First-principles data

fcc Cu | DFT-PBE | shear sound speed (polycrystalline): 2.452 km/s | Debye temperature derived from elastic moduli: 359.0 K [measured: transverse speed of sound = 2.33 km/s (293 K, ultrasonic), Debye temperature = 342 K (fcc, 0 K, calorimetric)]
Zn$_2$InAl$_3$O$_8$ (Cm, no. 8) | DFT-PBE | lattice parameter a: 17.27 angstrom | lattice constant b: 3.180 angstrom | cell parameter along the c axis: 5.546 angstrom | mass density: 4.990 g/cm³ | mean NN distance: 1.929 angstrom | interaxial angle β in the conventional cell: 96.53 °
wurtzite GaP (P63mc) | GW (G0W0@PBE) | calculated E$_{gap}$: 2.12 eV [measured: GaP (P63mc): band gap = 2.19 eV (nanostructure, film, 10 K, photoluminescence excitation)]
Mo$_6$Al$_7$ (R$\bar{3}$m, no. 166) | EAM (force field) (remark: doubtful: it relaxed to a cell whose proportions differ from the given one's by over 8%) | bulk modulus B$_0$: 166 GPa